Simulation summary

Experiment gives WTe2 (Pmn21) a work function of 4.9 eV ((001) face, laser ARPES). At the r²SCAN+rVV10 level, a sheet of tungsten ditelluride [No. 31] (3 layers thick) shows a work function of 4.63 eV.
At the vdW-DF level, a (100) slab of TaWN2 [No. 44] (film 5.8 angstroms in thickness) (remark: doubtful: it includes the strain energy of another functional's geometry) shows a surface energy of 2.36 J/m2.